Simulation summary

cubic SrTiO3 (Pm-3m)
functional: DD-r2SCANH
onset of the high-absorption region (α ≥ 10/μm): 4.275 eV
reflectance at 589 nm: 15.02 %
n at 589 nm: 2.265
Im(ñ) at 589 nm: 0.000
n at 193 nm: 2.007
Im(ñ) at 193 nm: 1.555
experiment: refractive index 2.3977 (at 610 nm)

Mg2SnSiN4 (Cm), 1 + 1 superlattice
functional: DFT (r2SCAN)
remark: doubtful
hole effective mass m_h* harmonically averaged over directions: 1.635 mₑ

Ni2Al3 (I4/mmm)
functional: LAK
D(E) averaged from about 0.4 eV below to about 0.4 eV above E_F: 0.269 states/eV per atom

tetragonal V₂FeRu (P4/mmm), (1,1) superlattice
functional: DFT (PBEsol)
magnetization M: 0.35 μB/atom

trigonal Sr₂MnZnO₂SeS (P3m1), (2,2) superlattice
functional: hybrid DFT (HSE06)
largest on-site spin moment: 4.448 μ_B
median energy of optical transitions: 7.820 eV

tetragonal SrCuAlN (P4/nmm)
functional: HSE12s
remark: doubtful
D(E) averaged from about 0.4 eV below to about 0.4 eV above E_F: 0.226 states/eV per atom

tetragonal LuSe₂ (P4/nmm)
functional: DFT (PBEsol)
enthalpy of formation: -1.49 eV/atom

In (R-3m)
functional: DFT (LDA)
D(E) averaged from about 0.4 eV below to about 0.4 eV above E_F: 0.429 states/eV per atom

orthorhombic Gd₂NiZn₃ (Pmm2)
functional: DFT (PBEsol)
atomic volume: 18.9 Å3/atom

orthorhombic CaUSi₄ (Pmma), (2,2) superlattice
functional: optB86b-vdW
remark: not the ground state
D(E) averaged from about 0.4 eV below to about 0.4 eV above E_F: 1.129 states/eV per atom
spin polarisation of the electronic states near the Fermi level: 29.44 %
largest on-site spin moment: 1.180 μ_B

tetragonal TaNb₂Si₂ (P4/mbm)
functional: DFT (PBEsol)
atomic volume: 15.5 Å3/atom

orthorhombic ScCo₂AlGa (Cmmm), (1,1) superlattice
functional: PET-OMat-S (machine-learned potential)
atomic volume: 15.3 Å3/atom

AlB2-type CrB₂
functional: DFT (LDA)
D(E) averaged from about 0.4 eV below to about 0.4 eV above E_F: 0.866 states/eV per atom
largest on-site spin moment: 0.000 μ_B
spin polarisation of the electronic states near the Fermi level: 36.53 %
experiment: ordered moment 0.5 μB (for Cr, in a cycloidal order, by neutron scattering, on a very thin sample)

trigonal TiNb (P3̄m1), (2,2) superlattice
functional: DFT (PBEsol)
atomic volume: 17.3 Å3/atom

orthorhombic AgAu (Pmma), (3,3) superlattice
functional: SevenNet-l3i5 (machine-learned potential)
bulk modulus: 113 GPa

BaPdRuGe2 (I-4m2)
functional: PET-OMAD-S (machine-learned potential)
enthalpy of formation: -0.57 eV/atom

tetragonal Co₂ZrSi₂ (I4/mmm)
functional: MACE-MPA-0 (machine-learned potential)
enthalpy of formation: -0.81 eV/atom

monoclinic AgCuCdSnSe₂S₂ (C2), (1,1) superlattice
functional: DFT (r2SCAN)
enthalpy of formation: -0.45 eV/atom

monoclinic Pd₃CuIn (C2/c)
functional: DFT (r2SCAN)
unit cell dimension a: 4.648 Å
cell parameter along the b axis: 14.48 Å
c: 4.653 Å
density: 10.87 g cm⁻³
avg. NN distance r_NN: 2.692 Å
angle β between the conventional lattice vectors a and c: 103.8 degrees

orthorhombic VSnO₄ (Cmmm), (1,1) superlattice
functional: RPA@r2SCAN
enthalpy of formation: -2.14 eV/atom

MgSiSb2 (I-42d)
functional: DFT (PBEsol)
hole effective mass m_h* harmonically averaged over directions: 0.157 mₑ

monoclinic Ba₂ZnHgO₄ (P2/m), (1,1) superlattice
functional: mBEEF
remark: doubtful: it includes the strain energy of another functional's geometry
enthalpy of formation: -2.03 eV/atom

IrCo3 (Imm2)
functional: DFT (r2SCAN)
unit cell dimension a: 2.609 Å
cell parameter along the b axis: 8.205 Å
c: 4.398 Å
density: 13.02 g cm⁻³
avg. NN distance r_NN: 2.501 Å
Co–neighbour distance averaged over the 12 closest atoms: 2.553 Å

SnPbBiSbO4Cl2 (Cm), 2 + 2 superlattice
functional: DFT (PBEsol)
enthalpy of formation: -1.35 eV/atom